Compound  Space group  System  expt.  Functional  Result
Ge3Si3N8  Pm  +1.5% biaxial strain in the (001) plane  -  DFT (PBEsol)  unit-cell edge length a 7.939 Å; lattice parameter b 3.039 Å; c 7.788 Å; crystallographic density Dx 4.238 g cm⁻³; mean nearest-neighbor separation 1.771 Å; shortest bond length from Ge to its first coordination sphere 1.818 Å
ZrHf2C2Si  P3m1  -3.6% biaxial strain in the (0001) plane  -  DFT (PBEsol)  unit-cell edge length a 3.165 Å; c 9.533 Å; crystallographic density Dx 10.05 g cm⁻³; mean nearest-neighbor separation 2.322 Å; shortest bond length from Hf to its first coordination sphere 2.198 Å; d_max from Hf to its first coordination shell 2.298 Å
Si2C3  I-4m2  -  -  r2SCAN meta-GGA  unit-cell edge length a 2.973 Å; c 21.31 Å; crystallographic density Dx 3.252 g cm⁻³; mean nearest-neighbor separation 1.817 Å; shortest bond length from Si to its first coordination sphere 1.853 Å; d_max from Si to its first coordination shell 1.858 Å
Cs6Cr2O5  Cm  +0.5% uniaxial strain along [100]  -  DFT (PBE)  unit-cell edge length a 7.743 Å; lattice parameter b 12.27 Å; c 7.571 Å; crystallographic density Dx 4.612 g cm⁻³; mean nearest-neighbor separation 2.394 Å; shortest bond length from Cr to its first coordination sphere 1.786 Å
WMoN2  Pmc21  -0.8% biaxial strain in the (010) plane  -  DFT (PBEsol)  unit-cell edge length a 2.815 Å; lattice parameter b 4.969 Å; c 5.627 Å; crystallographic density Dx 12.99 g cm⁻³; mean nearest-neighbor separation 2.140 Å; shortest bond length from W to its first coordination sphere 2.133 Å
BaMn3Fe4O12  C2/m  -  -  PBE+U  unit-cell edge length a 10.75 Å; lattice parameter b 7.566 Å; c 7.600 Å; lattice parameter β (conventional cell) 134.8 deg
lithium titanium nickel oxide LiTi2Ni6O13  R-3  -  -  PBE+U  unit-cell edge length a 7.705 Å; c 13.81 Å
NbOCl3  P4_2/mnm  external pressure of 1.5 GPa  NbOCl3 (P42/mnm) at ambient pressure: density 3.05 g/cm³; NbOCl3 (tetragonal, P42/mnm) at ambient pressure: a = 10.87, c = 3.96 Å  r2SCAN+D3(BJ)  unit-cell edge length a 10.57 Å; c 3.780 Å; crystallographic density Dx 3.383 g cm⁻³; mean nearest-neighbor separation 2.180 Å; shortest bond length from O to its first coordination sphere 1.905 Å; d_max from O to its first coordination shell 1.905 Å
tungsten molybdenum rhenium selenide WMo2ReSe8  P-6m2  (0001)-plane biaxial strain: +2%  -  PBE+D3(BJ)  unit-cell edge length a 3.333 Å; c 25.09 Å; crystallographic density Dx 8.211 g cm⁻³; mean nearest-neighbor separation 2.535 Å; shortest bond length from W to its first coordination sphere 2.545 Å; d_max from W to its first coordination shell 2.545 Å
HfZr2CN2  P3m1  at 8 GPa  -  DFT (PBE)  unit-cell edge length a 3.234 Å; c 7.901 Å; crystallographic density Dx 9.302 g cm⁻³; mean nearest-neighbor separation 2.271 Å; shortest bond length from N to its first coordination sphere 2.262 Å; d_max from N to its first coordination shell 2.313 Å
TaNbC2  P4/mmm  -  -  r2SCAN meta-GGA  unit-cell edge length a 3.164 Å; c 4.474 Å; crystallographic density Dx 11.04 g cm⁻³; mean nearest-neighbor separation 2.237 Å; shortest bond length from C to its first coordination sphere 2.237 Å; d_max from C to its first coordination shell 2.237 Å
titanium cobalt palladium germanide Ti3CoPd2Ge3  Amm2  uniaxial strain ∥ [100]: +1%  -  DFT (PBE)  unit-cell edge length a 3.769 Å; lattice parameter b 11.43 Å; c 6.358 Å; crystallographic density Dx 7.680 g cm⁻³; mean nearest-neighbor separation 2.494 Å; shortest bond length from Pd to its first coordination sphere 2.496 Å
ordered Hf0.25Zr0.75O2  Pmm2  uniaxial strain ∥ [010]: +1%  -  DFT (PBEsol)  unit-cell edge length a 3.558 Å; lattice parameter b 7.226 Å; c 5.161 Å; crystallographic density Dx 7.261 g cm⁻³; mean nearest-neighbor separation 2.070 Å; shortest bond length from Hf to its first coordination sphere 2.058 Å
lithium bismuth niobium oxide Li2BiNbO6  Amm2  uniaxial strain ∥ [010]: -3%  -  DFT (PBE)  unit-cell edge length a 5.904 Å; lattice parameter b 6.573 Å; c 7.843 Å; crystallographic density Dx 4.493 g cm⁻³; mean nearest-neighbor separation 1.943 Å; shortest bond length from Nb to its first coordination sphere 1.779 Å
Ta2Nb2WC5  R-3m  +1% biaxial strain in the (0001) plane  -  DFT (PBEsol)  unit-cell edge length a 3.160 Å; c 37.95 Å; crystallographic density Dx 12.01 g cm⁻³; mean nearest-neighbor separation 2.211 Å; shortest bond length from Nb to its first coordination sphere 2.222 Å; d_max from Nb to its first coordination shell 2.246 Å
B2 LaZn  -  (111)-plane biaxial strain: -2%  unstrained LaZn (Pm-3m): a = 3.76 Å (diffraction)  DFT (PBE)  unit-cell edge length a 3.726 Å; crystallographic density Dx 6.562 g cm⁻³; mean nearest-neighbor separation 3.204 Å; shortest bond length from Zn to its first coordination sphere 3.204 Å; d_max from Zn to its first coordination shell 3.294 Å; (111) out-of-plane strain 1.123 %
intermetallic MgMn2Ga7Sn2  C2/c  -  -  DFT (PBE)  unit-cell edge length a 9.463 Å; lattice parameter b 9.528 Å; c 9.777 Å; lattice parameter β (conventional cell) 93.30 deg
ZnSn5O6  Cm  at 10 GPa  -  PBE+D3(BJ)  unit-cell edge length a 9.787 Å; lattice parameter b 5.246 Å; c 6.782 Å; crystallographic density Dx 7.268 g cm⁻³; mean nearest-neighbor separation 2.116 Å; mean bond length between the Zn site and its 4 nearest neighbours 2.042 Å
ε-ZrH2  I4/mmm  -  a = 3.527, c = 4.476 Å (body-centred tetragonal, X-ray diffraction), density 5.6 g/cm³ (298 K)  DFT (PBE)  unit-cell edge length a 3.537 Å; c 4.408 Å; crystallographic density Dx 5.616 g cm⁻³; mean nearest-neighbor separation 2.084 Å
BIBO (BiB3O6)  -  uniaxial strain ∥ [001]: -0.8%  BiB3O6 (C2): a = 7.12, b = 4.995, c = 6.508 Å (four-circle X-ray diffraction, on the paper's own axes); unstrained BiB3O6 (C2): density 4.9 g/cm³  DFT (PBEsol)  unit-cell edge length a 7.039 Å; c 6.512 Å; crystallographic density Dx 4.878 g cm⁻³; mean nearest-neighbor separation 1.451 Å; shortest bond length from Bi to its first coordination sphere 2.132 Å; d_max from Bi to its first coordination shell 2.595 Å
Janus SnSSe  P3m1  external pressure of 2 GPa  -  PBE+D3(BJ)  unit-cell edge length a 3.728 Å; c 5.673 Å; crystallographic density Dx 5.589 g cm⁻³; mean nearest-neighbor separation 2.630 Å; shortest bond length from Se to its first coordination sphere 2.686 Å; d_max from Se to its first coordination shell 2.686 Å
copper indium tin oxide CuIn2SnO6  P-6m2  external pressure of 10 GPa  -  r2SCAN meta-GGA  unit-cell edge length a 3.482 Å; c 11.35 Å; crystallographic density Dx 7.080 g cm⁻³; mean nearest-neighbor separation 1.982 Å; shortest bond length from Cu to its first coordination sphere 1.893 Å; d_max from Cu to its first coordination shell 2.010 Å
calcite-type ZnCO3  -  (0001)-plane biaxial strain: +1.6%  unstrained ZnCO3 (calcite type, R-3c): density 4.43 g/cm³; unstrained ZnCO3 (smithsonite, R-3c): a = 4.653, c = 15.026 Å  r2SCAN meta-GGA  unit-cell edge length a 4.725 Å; c 14.73 Å; crystallographic density Dx 4.388 g cm⁻³; mean nearest-neighbor separation 1.456 Å; shortest bond length from C to its first coordination sphere 1.288 Å; d_max from C to its first coordination shell 1.288 Å
cubic CsO4Cl  -  (111)-plane biaxial strain: +2.4%  unstrained CsO4Cl (cubic KClO4 type, F-43m): a = 7.97 Å (form stable above about 220 C); unstrained CsO4Cl (phase not stated): density 3.327 g/cm³ (277 K, orthorhombic)  DFT (PBE)  unit-cell edge length a 8.148 Å; crystallographic density Dx 2.858 g cm⁻³; mean nearest-neighbor separation 1.790 Å; shortest bond length from Cs to its first coordination sphere 3.405 Å; d_max from Cs to its first coordination shell 3.474 Å; (111) out-of-plane strain -2.513 %
B4N3P  Pmm2  -  -  PBE+D3(BJ)  unit-cell edge length a 2.671 Å; lattice parameter b 6.678 Å; c 4.725 Å; crystallographic density Dx 2.291 g cm⁻³; mean nearest-neighbor separation 1.513 Å
gold copper gallium oxide AuCuGa2O4  P-6m2  external pressure of 6 GPa  -  DFT (PBEsol)  unit-cell edge length a 2.946 Å; c 11.80 Å; crystallographic density Dx 8.689 g cm⁻³; mean nearest-neighbor separation 1.930 Å; shortest bond length from Ga to its first coordination sphere 1.972 Å; d_max from Ga to its first coordination shell 1.978 Å
KPb2AsF2  P-6m2  external pressure of 2 GPa  -  DFT (PBEsol)  unit-cell edge length a 3.865 Å; c 10.16 Å; crystallographic density Dx 7.156 g cm⁻³; mean nearest-neighbor separation 2.781 Å; mean bond length between the As site and its 6 nearest neighbours 2.863 Å
copper rhodium selenide CuRh2Se4  Fd-3m  external pressure of 15 GPa  CuRh2Se4 (cubic spinel, Fd-3m) at ambient pressure: a = 10.27 Å (ceramic, X-ray diffraction)  r2SCAN meta-GGA  unit-cell edge length a 9.930 Å; crystallographic density Dx 7.940 g cm⁻³; mean nearest-neighbor separation 2.307 Å; shortest bond length from Rh to its first coordination sphere 2.419 Å; d_max from Rh to its first coordination shell 2.419 Å; volumetric change -10.60 %
BaAl2SnO6  P4/mmm  -  -  DFT (PBE)  unit-cell edge length a 3.855 Å; c 7.487 Å; crystallographic density Dx 6.058 g cm⁻³; mean nearest-neighbor separation 2.035 Å
ordered Hf0.4Zr0.6N  R-3m  -  -  DFT (PBEsol)  unit-cell edge length a 3.197 Å; c 39.38 Å; crystallographic density Dx 10.01 g cm⁻³; mean nearest-neighbor separation 2.248 Å; shortest bond length from N to its first coordination sphere 2.230 Å; d_max from N to its first coordination shell 2.300 Å
ordered PdSe0.75S1.25  R3  -  -  r2SCAN meta-GGA  unit-cell edge length a 8.575 Å; c 10.43 Å; crystallographic density Dx 6.173 g cm⁻³; mean nearest-neighbor separation 2.276 Å; shortest bond length from Se to its first coordination sphere 2.213 Å; d_max from Se to its first coordination shell 2.213 Å
hafnium tantalum niobium carbide Hf3TaNb2C6  P-3m1  (11-20)-plane biaxial strain: -1.2%  -  DFT (PBE)  unit-cell edge length a 3.197 Å; c 15.65 Å; crystallographic density Dx 11.58 g cm⁻³; mean nearest-neighbor separation 2.238 Å; shortest bond length from C to its first coordination sphere 2.223 Å; d_max from C to its first coordination shell 2.310 Å